Computed values

DFT-PBEsol predicts that tetragonal perovskite BTO (-1.6% biaxial strain in the (110) plane) has a strain energy of 6.012 meV atom⁻¹ and a mean biaxial stress (tension positive) of -4.913 GPa.
HISS+SOC predicts that monoclinic Cd5ZnTe2S2Se2 (space group Cm) has a theoretical energy gap of 1.51 eV.
DFT-HSE06 gives trigonal ScInPbI6 (space group P312) a heat of formation of -1.08 eV/atom.
Measurements on SiO2 (P42/mnm) find an optical gap of 8.75 eV (single crystal, 290 K, optical absorption threshold). DFT-HSE06 gives orthorhombic silica (space group C2221) a theoretical lowest direct bandgap of 7.517 eV.
DFT (LDA) predicts that cubic SrZn2In (space group F-43m) (remark: doubtful) has an average electron speed at the Fermi level of 10.04 10⁵ m/s.
DFT-HSE06 predicts that K3P (space group P63/mmc) has a theoretical energy gap of 0.82 eV.
MACE-MPA-0 (machine-learned potential) predicts that tetragonal LaIrAsO (space group P4/nmm) has a Voigt–Reuss–Hill shear modulus of 53.69 GPa, a modulus of elasticity (Hill average) of 139.7 GPa, a stiffness matrix element C11 of 212.1 GPa, a stiffness matrix element C12 of 99.04 GPa, a stiffness matrix element C13 of 77.35 GPa and a stiffness matrix element C33 of 146.4 GPa.
PET-MAD-S 1.6 (machine-learned potential) gives tetragonal CaPd2Au4 (space group I4/mmm) a bulk elastic modulus of 110 GPa.
DFT-HSE06 gives orthorhombic SrCuO2 (space group Cmcm) (at 5 GPa) an average volume per atom of 13.6 Å^3/atom.
PET-OMat-S+D3(BJ) (machine-learned potential) predicts that 1T-hafnium disulfide (at 4 GPa) has an average volume per atom of 19.9 Å^3/atom.
DFT (LDA) predicts that rhombohedral tungsten disulfide (+2.4% shear strain between [11-20] and [1-100]) has a strain energy of 3.148 meV atom⁻¹ and a shear stress of 2.491 GPa.
PBEsol+DMFT predicts that tetragonal Ni2C (space group I4/mcm) has a maximum long-time d-shell magnetic moment in the paramagnetic phase of 0.047 Bohr magnetons, a largest instantaneous d-shell magnetic moment of 1.054 Bohr magnetons and a quasiparticle mass enhancement of 1.275.
DFT (LDA) predicts that B3P2N (space group Cmcm) has a heat of formation of -0.35 eV/atom.
DFT-PBEsol predicts that rhombohedral Mg2STe (space group R3m) has a heat of formation of -1.06 eV/atom.
DFT (LDA) predicts that orthorhombic Ti3Te (space group Cmcm) has a density of states within about 0.2 eV of the Fermi energy of 0.914 states/eV per atom.
MACE-MPA-0 (machine-learned potential) predicts that tetragonal ScTiAl6 (space group P4/mmm) has a heat of formation of -0.41 eV/atom.
DFT-PBEsol gives Ni6Cu2C (space group Fm-3m) an isotropic Poisson ratio (VRH) of 0.346, a polycrystalline longitudinal sound velocity of 6.016 km s⁻¹, a polycrystalline shear wave velocity of 2.918 km s⁻¹ and a Debye temperature ΘD from the average sound velocity of 450.8 K.
DFT-PBEsol gives Ta2VCrCo2 (space group C2/m) (remark: without LO-TO splitting) a maximum zone-center phonon frequency (no LO-TO splitting) of 348 cm^-1.
GW (G₀W₀@HSE06) predicts that HfZrPtS6 (space group Cm) has a theoretical energy gap of 2.19 eV.
DFT-r2SCAN gives tetragonal In2AlNAs2 (space group I-4m2) (remark: without LO-TO splitting) a maximum zone-center phonon frequency (no LO-TO splitting) of 432 cm^-1.
r2SCAN+SOC predicts that TaNb2Mo3 (space group P2/m) has a density of states within about 0.4 eV of the Fermi energy of 0.718 states/eV per atom.
OFR2 gives tetragonal MoAl (space group P4/nmm) a theoretical energy gap of 0.00 eV.
MN12-SX gives hexagonal yttrium disilicide (space group P6/mmm) (+1.6% uniaxial strain along [0001]) a density of states within about 0.2 eV of the Fermi energy of 0.581 states/eV per atom and an average electron speed at the Fermi level of 7.097 10⁵ m/s.
HSE12 gives cubic Mn2FeIn (space group F-43m) (remark: not the ground state; doubtful) a Voigt–Reuss–Hill shear modulus of 40.40 GPa, a modulus of elasticity (Hill average) of 103.1 GPa, a stiffness matrix element C11 of 92.51 GPa, a stiffness matrix element C12 of 68.87 GPa, a stiffness matrix element C44 of 85.96 GPa and an isotropic Poisson ratio (VRH) of 0.276.